Computed values

MACE-MPA-0 (machine-learned potential) run on In2Ge2O7 in Fd-3m, +2.4% uniaxial strain along [111] finished: atomic volume = 11.0 Å3/atom; vs measured: unstrained In2Ge2O7 (C2/m): volume 12.54 Å³/atom (diffraction)